Br$_6$Pb$_2$Sr [No. 166], fixed CaPb$_2$Br$_6$ cell by MS0 → calculated direct gap E$_g$,dir 3.040 eV
C$_{28}$H$_{16}$N$_2$ [No. 15], [010], [001] shear strain component = +3.6% by HSE06+D3(BJ) (remark: doubtful: the cell isn't fully relaxed) → calculated direct gap E$_g$,dir 2.220 eV, strain energy 0.066 meV atom⁻¹, τ$_{shear}$ 0.061 GPa
ordered In$_{0.5}$Ga$_{0.5}$P$_{0.25}$Sb$_{0.75}$ [No. 115] by r²SCANh → calculated direct gap E$_g$,dir 0.572 eV
AuCl3 [P21/c] by r²SCAN+rVV10 → calculated direct gap E$_g$,dir 1.645 eV
CdZnSSe [R3m], +2.25% shear strain between [1-100] and [0001] by HSE06 → calculated direct gap E$_g$,dir 1.796 eV; vs measured: Cd0.5Zn0.5S0.5Se0.5 (wurtzite, P63mc): band gap 2.45 eV (film, 300 K, optical transmission)
C$_{14}$H$_4$I$_6$N$_4$ [No. 2] by PBEsol+D3 → calculated direct gap E$_g$,dir 1.060 eV
Ba2GaNbO6 [P4/mmm], -0.8% uniaxial strain along [100] by GW (G0W0 from PBEsol) → calculated direct gap E$_g$,dir 2.764 eV
dichlorodifluoromethane (CCl$_2$F$_2$) [No. 43] by LDA → calculated direct gap E$_g$,dir 5.679 eV
YAuO2 [P63/mmc] by SCAN → calculated direct gap E$_g$,dir 2.855 eV
rorisite (CaClF) [No. 129], under biaxial strain of -2.4% in the (001) plane by evGW@r²SCAN → calculated direct gap E$_g$,dir 10.14 eV
MgB4 [Pnma], +1.2% biaxial strain in the (100) plane by HSE06 → calculated direct gap E$_g$,dir 1.196 eV, directional harmonic mean hole mass ⟨1/m$_h$*⟩⁻¹ 0.312 m0, strain energy 2.801 meV atom⁻¹, avg. in-plane stress (+ = tension) 4.303 GPa
wurtzite cadmium sulfide by sX-LDA → calculated direct gap E$_g$,dir 1.765 eV; vs measured: band gap 2.42 eV
Cl$_6$In$_2$Zr [No. 162], P = 3 GPa by HSE06 → calculated direct gap E$_g$,dir 2.305 eV
bismuth arsenate (BiAsO$_4$) [No. 141] by LC-ωPBE → calculated direct gap E$_g$,dir 10.07 eV, median optical transition energy 14.61 eV
O$_{12}$WY$_6$ [No. 148] by B3PW91 → calculated direct gap E$_g$,dir 4.847 eV
Lu$_2$O$_7$TaY [No. 63] by HSE06 → calculated direct gap E$_g$,dir 4.939 eV
C$_6$H$_{16}$O$_{14}$ [No. 2], under biaxial strain of -0.5% in the (001) plane by rVV10 → calculated direct gap E$_g$,dir 5.071 eV
C20H17ClN2O4 [P1], at 1.5 GPa by DD-PBE0 → calculated direct gap E$_g$,dir 5.199 eV
Pb2ZrO4 [I4/mmm] by MS1 → calculated direct gap E$_g$,dir 2.080 eV
Cd$_2$Ga$_2$O$_5$ [No. 160], [0001], [11-20] shear strain component = +1.8% by r2SCAN → calculated direct gap E$_g$,dir 0.353 eV
TiSiO4 [Pmmm], -3% biaxial strain in the (001) plane by HSE06 → calculated direct gap E$_g$,dir 2.901 eV
C$_{12}$H$_{24}$N$_2$Se$_2$ [No. 2] by HSE06+D3 → calculated direct gap E$_g$,dir 2.577 eV
ordered MgSi$_{0.25}$Ge$_{0.75}$P$_{0.5}$As$_{1.5}$ [No. 1], +1.5% axial strain in the [001] direction by HSE06 → calculated direct gap E$_g$,dir 1.844 eV
lonsdaleite silicon by optPBE-vdW → calculated direct gap E$_g$,dir 1.092 eV; vs measured: Si (diamond, Fd-3m): smallest direct gap 3.3 eV (300 K)
Ba$_2$Cu$_2$O$_2$S$_2$Zn [No. 139] by HSE06 → calculated direct gap E$_g$,dir 1.997 eV
InGa4PSb4 [I-4], on the lattice of InAl4PSb4 by evGW0@r²SCAN → calculated direct gap E$_g$,dir 0.961 eV
Mg5BeS3Se3 [P3m1] by HSE06 → calculated direct gap E$_g$,dir 3.862 eV
hexaindium heptasulfide (In$_6$S$_7$) [No. 11], under biaxial strain of -0.75% in the (001) plane by HSE06 → calculated direct gap E$_g$,dir 0.805 eV; vs measured: unstrained In6S7 (P21/m): band gap 0.93 eV (optical band-edge spectroscopy)
C$_2$H$_3$P [No. 36] by vdW-DF-cx → calculated direct gap E$_g$,dir 3.211 eV
Zn2MoO4 [C2/c], +2.4% uniaxial strain along [010] by LDA → calculated direct gap E$_g$,dir 0.692 eV
ordered KTa$_{0.75}$Nb$_{0.25}$O$_3$ [No. 229], under biaxial strain of -2% in the (111) plane by HSE06 → calculated direct gap E$_g$,dir 3.369 eV, strain energy 12.99 meV atom⁻¹, avg. in-plane stress (+ = tension) -8.082 GPa
germanium disulfide (GeS$_2$) [No. 122], under biaxial strain of +1% in the (100) plane by GLLB-SC → calculated direct gap E$_g$,dir 4.442 eV